compound; symmetry; system; functional; remark; result; experimental value
1T-tantalum(IV) selenide; -; -0.8% [11-20] uniaxial strain; r²SCAN+D3(BJ); -; "lattice parameter along the a axis 3.479 Å; c-axis lattice parameter 6.289 Å; calculated density 8.577 g/cm^3; ⟨dNN⟩ 2.587 Å; minimum distance from Ta to its nearest neighbors 2.587 Å; maximum distance from Ta to its first-shell neighbors 2.591 Å"; "unstrained TaSe2 (1T, P-3m1): density = 8.569 g/cm³; unstrained TaSe2 (P-3m1): a = 3.475, c = 6.278 Å (powder XRD)"
tetragonal ordered BaZr0.5Ti0.5N2; P4mm; -; HSE06; -; "lattice parameter along the a axis 4.046 Å; c-axis lattice parameter 8.283 Å; calculated density 5.753 g/cm^3; ⟨dNN⟩ 2.182 Å; minimum distance from Ba to its nearest neighbors 2.799 Å; maximum distance from Ba to its first-shell neighbors 3.462 Å"; -
monoclinic Re3S2SeTe3; Cm; pressure: 6 GPa; r²SCAN+D3(BJ); -; "lattice parameter along the a axis 12.71 Å; cell parameter along the b axis 3.201 Å; c-axis lattice parameter 10.11 Å; calculated density 10.18 g/cm^3; ⟨dNN⟩ 2.453 Å; average distance from the Re site to its 6 nearest neighbors 2.556 Å"; -
trigonal HfLiSe2; P-3m1; -; r2SCAN; -; "lattice parameter along the a axis 3.716 Å; c-axis lattice parameter 6.627 Å; calculated density 7.195 g/cm^3; ⟨dNN⟩ 2.705 Å; mean interatomic distance between hafnium and its 6 nearest neighbouring atoms 2.700 Å"; -
tetragonal ordered Mg0.5Zn0.25Cd0.25O; I-4; -; r2SCAN; -; "lattice parameter along the a axis 4.694 Å; c-axis lattice parameter 9.291 Å; calculated density 4.711 g/cm^3; ⟨dNN⟩ 1.997 Å"; -
orthorhombic AgAu3; Cmmm; -; r2SCAN; -; "lattice parameter along the a axis 5.829 Å; cell parameter along the b axis 8.174 Å; c-axis lattice parameter 2.929 Å; calculated density 16.63 g/cm^3; ⟨dNN⟩ 2.906 Å"; -
rhombohedral silver(I) hexafluoroantimonate; R-3; pressure: 12 GPa; PBEsol; doubtful; "lattice parameter along the a axis 4.953 Å; c-axis lattice parameter 13.66 Å; volumetric strain -31.59 %"; -
triclinic Cl5H2In; P1; -; r²SCAN+D3(BJ); -; "lattice parameter along the a axis 5.183 Å; cell parameter along the b axis 6.488 Å; c-axis lattice parameter 6.686 Å; calculated density 2.544 g/cm^3; ⟨dNN⟩ 1.769 Å"; -
hexagonal CuGdO2; P63/mmc; -3% biaxial strain parallel to (0001); PBEsol; -; "lattice parameter along the a axis 3.482 Å; c-axis lattice parameter 11.49 Å; calculated density 6.957 g/cm^3; ⟨dNN⟩ 1.918 Å; minimum distance from O to its nearest neighbors 1.798 Å; maximum distance from O to its first-shell neighbors 1.798 Å"; -
monoclinic ordered Mg2Ta0.5Nb0.5N3; Cm; +0.8% biaxial strain parallel to (100); r2SCAN; -; "lattice parameter along the a axis 5.911 Å; cell parameter along the b axis 10.21 Å; c-axis lattice parameter 5.282 Å; calculated density 4.743 g/cm^3; ⟨dNN⟩ 1.977 Å; minimum distance from Mg to its nearest neighbors 2.079 Å"; -
fluorite-type CoSi2; Fm-3m; -; r2SCAN; -; "lattice parameter along the a axis 5.312 Å; calculated density 5.100 g/cm^3; ⟨dNN⟩ 2.300 Å; mean interatomic distance between silicon and its 4 nearest neighbouring atoms 2.300 Å"; a = 5.365 Å (cubic), density = 5 g/cm³ (cubic)
tetragonal GaTiZnZr; I-4m2; -; r2SCAN; -; "lattice parameter along the a axis 4.178 Å; c-axis lattice parameter 7.752 Å; calculated density 6.731 g/cm^3; ⟨dNN⟩ 2.849 Å"; -
orthorhombic Al6As5P; C222; -1.5% biaxial strain parallel to (001); r2SCAN; -; "lattice parameter along the a axis 5.557 Å; cell parameter along the b axis 16.67 Å; c-axis lattice parameter 5.721 Å; calculated density 3.556 g/cm^3; ⟨dNN⟩ 2.414 Å; minimum distance from Al to its nearest neighbors 2.378 Å"; -
rhombohedral ordered In0.8Ga0.2P0.4Sb0.6; R3m; +2% biaxial strain parallel to (0001); r2SCAN; -; "lattice parameter along the a axis 4.479 Å; c-axis lattice parameter 53.33 Å; calculated density 5.142 g/cm^3; ⟨dNN⟩ 2.643 Å; minimum distance from Sb to its nearest neighbors 2.718 Å; maximum distance from Sb to its first-shell neighbors 2.843 Å"; -
CdGaAlSSe3; P1; -1% biaxial strain in the (001) plane; HSE06; -; "lattice parameter along the a axis 5.695 Å; cell parameter along the b axis 5.742 Å; c-axis lattice parameter 6.720 Å; calculated density 4.489 g/cm^3; ⟨dNN⟩ 2.369 Å; minimum distance from Cd to its nearest neighbors 2.555 Å"; -
trigonal BiK3O9Ta2; P-3m1; -; HSE06; -; "lattice parameter along the a axis 5.703 Å; c-axis lattice parameter 6.990 Å; calculated density 7.020 g/cm^3; ⟨dNN⟩ 2.162 Å; minimum distance from O to its nearest neighbors 1.978 Å; maximum distance from O to its first-shell neighbors 2.075 Å"; -
tetragonal CsLiMgS2; I-4m2; -; HSE06; -; "lattice parameter along the a axis 4.193 Å; c-axis lattice parameter 14.20 Å; calculated density 3.036 g/cm^3; ⟨dNN⟩ 2.714 Å; mean interatomic distance between magnesium and its 4 nearest neighbouring atoms 2.460 Å"; -
rhombohedral S5SeSn3; R3; -1.5% [11-20] uniaxial strain; r²SCAN+D3(BJ); -; "lattice parameter along the a axis 6.379 Å; c-axis lattice parameter 18.12 Å; calculated density 4.690 g/cm^3; ⟨dNN⟩ 2.565 Å; minimum distance from Sn to its nearest neighbors 2.549 Å; maximum distance from Sn to its first-shell neighbors 2.684 Å"; -
1T-HfSe2; P-3m1; -1.2% biaxial strain in the (0001) plane; r²SCAN+D3(BJ); -; "lattice parameter along the a axis 3.706 Å; c-axis lattice parameter 6.240 Å; calculated density 7.526 g/cm^3; ⟨dNN⟩ 2.658 Å; minimum distance from Se to its nearest neighbors 2.658 Å; maximum distance from Se to its first-shell neighbors 2.658 Å"; "unstrained HfSe2 (P-3m1): density = 7.46 g/cm³; unstrained HfSe2 (hexagonal, P-3m1): a = 3.75 Å"
rhombohedral CoHf2V3; R-3m; -1% [11-20] uniaxial strain; r2SCAN; -; "lattice parameter along the a axis 5.092 Å; c-axis lattice parameter 12.41 Å; calculated density 10.23 g/cm^3; ⟨dNN⟩ 2.673 Å; minimum distance from V to its nearest neighbors 2.522 Å; maximum distance from V to its first-shell neighbors 2.546 Å"; -
rhombohedral ordered ZnS0.2Te0.8; R3m; -; HSE06; -; "lattice parameter along the a axis 4.252 Å; c-axis lattice parameter 52.00 Å; calculated density 5.319 g/cm^3; ⟨dNN⟩ 2.563 Å"; -
monoclinic Co3NiRh2; C2/m; +1% [001] uniaxial strain; r2SCAN; -; "lattice parameter along the a axis 8.422 Å; cell parameter along the b axis 2.597 Å; c-axis lattice parameter 7.288 Å; calculated density 10.13 g/cm^3; ⟨dNN⟩ 2.527 Å; minimum distance from Rh to its nearest neighbors 2.537 Å"; -
orthorhombic AsBiSb2Y4; Cmmm; -; r2SCAN; -; "lattice parameter along the a axis 8.711 Å; cell parameter along the b axis 12.29 Å; c-axis lattice parameter 4.328 Å; calculated density 6.332 g/cm^3; ⟨dNN⟩ 3.025 Å; minimum distance from Bi to its nearest neighbors 3.162 Å"; -
cubic cobalt distannide; Fm-3m; -; r2SCAN; -; "lattice parameter along the a axis 6.145 Å; calculated density 8.484 g/cm^3; ⟨dNN⟩ 2.661 Å; mean interatomic distance between tin and its 4 nearest neighbouring atoms 2.661 Å"; -
triclinic diantimony trisulfide; P-1; -; rVV10; -; "lattice parameter along the a axis 6.354 Å; cell parameter along the b axis 8.731 Å; c-axis lattice parameter 10.60 Å; calculated density 3.949 g/cm^3; ⟨dNN⟩ 2.499 Å"; Sb2S3 (Pnma): density = 4.64 g/cm³ (288 to 298 K)
rhombohedral ILaNa2O6; R-3; -; r2SCAN; -; "lattice parameter along the a axis 5.829 Å; c-axis lattice parameter 14.10 Å; calculated density 4.896 g/cm^3; ⟨dNN⟩ 2.032 Å; minimum distance from La to its nearest neighbors 2.389 Å; maximum distance from La to its first-shell neighbors 2.389 Å"; -
orthorhombic ordered In0.2Ga0.6Al0.2Sb; Imm2; -; r2SCAN; -; "lattice parameter along the a axis 4.403 Å; cell parameter along the b axis 4.404 Å; c-axis lattice parameter 31.14 Å; calculated density 5.279 g/cm^3; ⟨dNN⟩ 2.683 Å"; -
tetragonal AgInSc2; P4/mmm; pressure: 1 GPa; r2SCAN; -; "lattice parameter along the a axis 3.402 Å; c-axis lattice parameter 7.232 Å; calculated density 6.200 g/cm^3; ⟨dNN⟩ 2.978 Å; average distance from the Ag site to its 8 nearest neighbors 2.946 Å"; -
cubic AsAu3; Pm-3m; -; r2SCAN; -; "lattice parameter along the a axis 4.890 Å; calculated density 9.454 g/cm^3; ⟨dNN⟩ 2.445 Å; mean interatomic distance between gold and its 2 nearest neighbouring atoms 2.445 Å"; -
monoclinic NbSe4Ti; P2/m; +1% biaxial strain parallel to (001); r²SCAN+D3(BJ); -; "lattice parameter along the a axis 6.144 Å; cell parameter along the b axis 3.538 Å; c-axis lattice parameter 6.112 Å; calculated density 5.707 g/cm^3; ⟨dNN⟩ 2.567 Å; minimum distance from Ti to its nearest neighbors 2.558 Å"; -
orthorhombic Ca2CdO3; Immm; -; r2SCAN; -; "lattice parameter along the a axis 3.245 Å; cell parameter along the b axis 4.079 Å; c-axis lattice parameter 12.99 Å; calculated density 4.647 g/cm^3; ⟨dNN⟩ 2.161 Å"; -
orthorhombic BaN8OSi6; Imm2; -2.4% biaxial strain parallel to (001); r2SCAN; -; "lattice parameter along the a axis 7.926 Å; cell parameter along the b axis 9.483 Å; c-axis lattice parameter 4.891 Å; calculated density 3.920 g/cm^3; ⟨dNN⟩ 1.733 Å; minimum distance from Ba to its nearest neighbors 2.800 Å"; BaN8OSi6 (Imm2): a = 8.105, b = 9.678, c = 4.837 Å (single crystal, single-crystal X-ray diffraction, on the paper's own axes)